Calculations on electron transport in Ba2La2O5 [Pnma, #62] with HSE06+SOC yield a Seebeck coefficient (1e+21 cm⁻³ doping, 900 K) of -41 μV K⁻¹. Calculations on gamma-BaP2O6 (at T = 600 K) with DFT-r2SCAN yield a cutoff frequency for 90% of the phonon heat transport in 100 nm grains of 901 cm-1. Calculations on Ba2GaSnP [P2_1/m, #11] with HSE06+SOC yield a Seebeck coeff. (intrinsic, 3rd most conductive direction, 300 K) of -1 μV K⁻¹. With r²SCAN+rVV10, we obtain for BaPtCuBi2 [P2_1/m, #11] a principal EFG component Vzz at the Pt site of -8.99 ×10²¹ V/m² and a ηQ(Pt) of 0.10. With DFT-r2SCAN, we obtain for La6OsO12 [R-3] a principal EFG component Vzz at the Os site of -16.4 ×10²¹ V/m² and a ηQ(Os) of 0.81. With r²SCAN+SOC, we obtain for FePd4Cu [Cmmm] an orbital moment μL of Fe for spins parallel to the a axis of 0.058 Bohr magnetons and an orbital magnetic moment of iron with spins along c of 0.056 Bohr magnetons. With DFT-r2SCAN, we obtain for the 193Ir Mössbauer spectrum of NiIrSn2 [P-3m1] an Ir quadrupole splitting of -4.41 mm/s, a principal EFG component Vzz at the Ir site of -28.6 ×10²¹ V/m² and a ηQ(Ir) of 0.00. Calculations on rhombohedral Sb2Te3 [R-3m] with HSE06+SOC yield an a-axis Seebeck coefficient αa (undoped, T = 600 K) of -4 μV K⁻¹ and an a-axis Seebeck coefficient αa (undoped, T = 900 K) of 1 μV K⁻¹. Calculations on MnCo4Zn [C2/m, #12] with r²SCAN+SOC yield a magnetocrystalline anisotropy constant of 0.20 MJ/m³, a magnetic anisotropy ΔE of 0.018 meV per magnetic atom, a μ₀H_a of 0.29 T, a hardness parameter κ of 0.29 and a theoretical maximum energy product of 339 kJ/m³. Calculations on Pd5Pt2In2 [C2/m] with DFT-r2SCAN yield a principal EFG component Vzz at the Pt site of -2.51 ×10²¹ V/m² and a ηQ(Pt) of 0.38. Calculations on Ni replacing W in Na3Ag3W2O6F6 [R-3, #148] (in equilibrium with the host's decomposition products) with r²SCAN with HSE06 band edges yield a defect formation energy E^f for a mid-gap Fermi level of 2.77 eV. Calculations on CuNb3O8 [P2_1/c, #14] (at the r2SCAN geometry) with G0W0 from PBE yield a calculated lowest direct bandgap of 1.53 eV. In experiments on it, the smallest direct gap is 1.45 eV (powder, optical absorption edge). With r²SCAN+SOC, we obtain for TiAgAl [Imma, #74] a magnetocrystalline anisotropy constant of 0.12 MJ/m³. Calculations on Mn4Ni8Ga3Ge [R-3m, #166] with r²SCAN+SOC yield a magnetocrystalline anisotropy constant of 0.022 MJ/m³, a magnetic anisotropy ΔE of 0.0032 meV per magnetic atom, a μ₀H_a of 0.047 T, a hardness parameter κ of 0.14 and a theoretical maximum energy product of 41 kJ/m³. With r²SCAN+rVV10 shifted to the HSE06 gap, we obtain for BaBiS2F [P4/nmm, #129] a 589 nm absorption coefficient due to k-conserving transitions of 24 per μm. With r²SCAN+SOC, we obtain for C16H24Mn3N22O10 [P-1, #2] a magnetocrystalline anisotropy constant of 0.014 MJ/m³ and a magnetic anisotropy ΔE of 0.022 meV per magnetic atom.